Simulation summary

| compound | symmetry | case | measured | theory | theoretical energy gap [eV] |
|---|---|---|---|---|---|
| GdPt$_3$ | - | (111) slab, ca. 9 Å thick | - | r2SCAN meta-GGA | 0.00 |
| PtNiSi$_2$ | - | (010) slab, about 12 Å thick, orientation given in the ordered crystal's axes, with iridium in place of the outermost platinum | - | GGA-PBE | 0.00 |
| NaAgSc2Se4 | P4/mmm | - | - | MS2 | 0.00 |
| cubic KF | #225 | - | band gap 10.9 eV | HSE06@PBE | 8.42 |
| trigonal GaBP$_2$ | #156 | (11$\bar{2}$0) face, 7.0 Å thick film | - | HSE06@PBE | 1.63 |
| MgTa2O6 | P42/mnm | (100) surface, 4.8 Å film | bulk MgTa2O6 (P42/mnm): band gap 4.28 eV (absorption edge in optical transmission) | GGA-PBE | 3.31 |
| rhombohedral In$_3$GaN$_4$ | #160 | (11$\bar{2}$0) face, 8.6 Å thick film | - | PBE0 | 2.03 |
| hexagonal Mn$_3$Sn | #194 | (0001) face, 8.6 Å thick film | bulk Mn3Sn (P63/mmc): band gap 0 eV (a metal, no gap) | DFT-LDA | 0.00 |
| SnSi3 | Fmm2 | (010) surface, 9.7 Å film, hydrogen-capped | - | HSE06@PBE | 1.26 |
| anhydrite-type NaO$_4$Cl | - | - | - | GGA-PBE | 5.44 |
| rhombohedral CaBaS$_2$ | #166 | (11$\bar{2}$0) face, 6.3 Å thick film | - | HSE06@PBE | 2.51 |
| GaNbSi2 | P21 | (001) surface, 15.0 Å film | - | GGA-PBEsol | 0.00 |
| trigonal InAl$_2$P$_2$As | #156 | (11$\bar{2}$0) face, 6.0 Å thick film | - | HSE06@PBE | 1.11 |
| chalcopyrite MgSiN$_2$ | - | (110) face, 9.8 Å thick film | bulk MgSiN2 (Pna21): band gap 5.6 eV (X-ray emission and absorption) | r2SCAN meta-GGA | 3.14 |
| monoclinic WMoSeTe$_3$ | #12 | two-dimensional structure, 2-layer | - | GLLB-SC | 1.44 |
| fluorite CdF$_2$ | #225 | - | band gap 8.0 eV (approximate value) | r2SCAN meta-GGA | 3.79 |
| ScInAl2O6 | R3 | - | - | GW (G₀W₀@PBE) | 5.45 |
| InBPSb | P3m1 | (11-20) surface, 7.8 Å film | - | WC | 0.83 |
| monoclinic Al$_4$As$_2$PSb | #8 | - | - | PBEsol0 | 2.11 |
| orthorhombic YSc$_2$In$_2$N$_5$ | #71 | (010) face, 9.3 Å thick film | - | GGA-PBE | 1.42 |
| Al2NP | P3m1 | (11-20) surface, 6.9 Å film | - | GGA-PBEsol | 1.48 |
| cubic Na$_4$Br$_3$Cl | #221 | - | - | GGA-PBE | 4.27 |
| monoclinic WMo$_4$ | #12 | - | - | BLYP | 0.00 |
| ScInN$_2$ | - | (010) slab, ca. 9 Å thick | - | GGA-PBEsol | 1.40 |
| galena (PbS) | #225 | - | band gap 0.42 eV (300 K) | SCAN | 0.71 |
| tetragonal KAlTe$_2$ | #140 | - | - | GW (G₀W₀@PBE) | 2.71 |
| orthorhombic AgCuAl$_2$ | #47 | - | - | GGA-PBEsol | 0.00 |
| GaN | - | (10-10) film, about 11 Å thick | - | GGA-PBE | 1.46 |
| monoclinic Pt$_3$Au$_2$Cu | #12 | (100) face, 12.9 Å thick film | - | GGA-PBE | 0.00 |
| rhombohedral MoSeTe | #160 | - | - | HSE06@PBE | 1.10 |
| cubic perovskite CsSnF$_3$ | - | - | - | HSE06@PBE | 2.23 |
| trigonal TiWCN | #156 | - | - | r2SCAN meta-GGA | 0.00 |